compound  symmetry  system  theory  remark  maximum zone-center phonon frequency (no LO-TO splitting) [cm^-1]  experiment
indium gallium aluminum arsenide In3Ga2AlAs6  P-4m2  -  DFT (PBEsol)  without LO-TO splitting  354  -
PbSnTe2  R3m  -1.2% uniaxial strain along [1-100]  CHGNet 0.3.0 (machine-learned potential)  without LO-TO splitting  98  unstrained Pb0.5Sn0.5Te (alloy, cubic rocksalt, Fm-3m): highest zone-centre phonon = 29.04 cm⁻¹ (5 K, inelastic neutron scattering)
strontium cadmium zinc silicide SrCdZn2Si2  P-3m1  -  DFT (PBEsol)  without LO-TO splitting  293  -
sodium lutetium bismuth oxide NaLuBi2O6  R3  -  DFT (r2SCAN)  without LO-TO splitting  551  -
ordered Hf0.25Ti0.75Zn  I4/mmm  -  DFT (PBEsol)  without LO-TO splitting  277  -
LaZn2GaAl  Imm2  -  DFT (PBEsol)  without LO-TO splitting  269  -
lead zinc tin selenide Pb2ZnSn3Se6  C2/m  -  DFT (PBEsol)  without LO-TO splitting  234  -
ordered Ta0.5Nb0.5GeSi  C2/m  -  DFT (PBEsol)  without LO-TO splitting  314  -
ordered AlP0.875As0.125  P3m1  -  DFT (PBEsol)  without LO-TO splitting  475  -
TaIr2Cu intermetallic  I4/mmm  (001) biaxial strain, ε∥ = +1.6%, ε⊥ = 0  PET-MAD-S 1.6 (machine-learned potential)  without LO-TO splitting  174  -
GeKP  R3m  -  PET-OMAD-S (machine-learned potential)  without LO-TO splitting  340  -
Ag2BaGeSSe3  P1  uniaxially strained by -1% along [100]  DFT (r2SCAN)  without LO-TO splitting  373  -
Ga2S2Se  Cc  (001) in-plane biaxial strain of -2%  DFT (r2SCAN)  without LO-TO splitting  402  -
Sn6SiC  P3m1  +1.5% biaxial strain in the (0001) plane  DFT (r2SCAN)  without LO-TO splitting  530  -
RbNaTeI6  P312  -  PET-MAD-S 1.6 (machine-learned potential)  doubtful: it relaxed to a cell whose proportions differ from the given one's by over 8%; without LO-TO splitting  178  -
Ba2SrIn intermetallic  P4/mmm  -  hybrid DFT (HSE06)  without LO-TO splitting  85  -
Br6GeK2Pb  R3  at 6 GPa  hybrid DFT (HSE06)  without LO-TO splitting  203  -
LaYPt2 intermetallic  Amm2  -  HISS  without LO-TO splitting  154  -
AuPd4In intermetallic  P3m1  -  DFT (PBEsol)  without LO-TO splitting  223  -
Au4Ca2GaIn2Zn  C222  -  DFT (r2SCAN)  without LO-TO splitting  183  -
MgCd5S3Se3  P3m1  -  PET-MAD-S 1.6+D3(BJ) (machine-learned potential)  without LO-TO splitting  332  -
Ag4Co intermetallic  I4/m  -  EAM (force field)  without LO-TO splitting  201  -
ordered Ta0.5Nb0.5SiC2  P3m1  (10-10) in-plane biaxial strain of -1.5%  DFT (r2SCAN)  without LO-TO splitting  765  -
In2Al3P5  R3m  -  DFT (PBEsol)  without LO-TO splitting  459  -